First-principles data

Task: estimate the GGA-PBE result for δ-AuSn.
Answer: formation energy -0.15 eV/atom
In the lab, it shows a formation enthalpy of -30.5 kJ/mol (at 273 K, by metal solution calorimetry).

Q: What does PET-OMat-S (machine-learned potential) give for orthorhombic ordered SnS0.5Se0.5 (Pmm2, #25)?
A: The formation energy is -0.42 eV/atom.

Q: What does GGA-PBEsol give for TiTaFe2 (Fm-3m)?
A: The formation energy is -0.33 eV/atom.

Task: estimate the MACE-MPA-0 (machine-learned potential) result for orthorhombic PtCoNi2B2 (Fmm2, #42).
Answer: formation energy -0.20 eV/atom

Q: What does optB86b-vdW give for calcite-type VBO3 (R-3c) (spins ferromagnetic) (remark: doubtful: it includes the strain energy of another functional's geometry)?
A: The formation energy is -2.51 eV/atom.

Task: estimate the PET-OMat-S (machine-learned potential) result for monoclinic Pd2Au3In2Ge3 (P2/m, #10).
Answer: formation energy -0.14 eV/atom

Task: estimate the WC result for tetragonal CsNaHI (P4mm, #99).
Answer: formation energy -0.98 eV/atom

Q: What does SevenNet-l3i5 (machine-learned potential) give for TiHf2NbO8 (Cmm2)?
A: The formation energy is -3.09 eV/atom.

Q: What does GGA-PBE give for orthorhombic Ta2Co5Ga2Ge3 (Cmcm, #63)?
A: The formation energy is -0.04 eV/atom.

Task: estimate the PET-MAD-S 1.6 (machine-learned potential) result for monoclinic ordered InSe0.25S0.75 (Pm, #6) (remark: doubtful: it relaxed to a cell whose proportions differ from the given one's by over 8%).
Answer: formation energy -0.69 eV/atom

Q: What does LDA give for tetragonal Ba2ScNbO6 (P4/mmm, #123) (remark: doubtful: it includes the strain energy of another functional's geometry)?
A: The formation energy is -3.60 eV/atom.

Task: estimate the r²SCAN result for monoclinic ordered InP0.5As0.25Sb0.25 (Pm, #6).
Answer: formation energy -0.30 eV/atom